formula	symmetry	method	calculated energy gap [eV]	measured
bismuth cobaltite	R3c	DFT-HSE06	2.05	BiCoO3 (tetragonal perovskite, P4mm): band gap = 1.7 eV (powder, soft X-ray emission and absorption)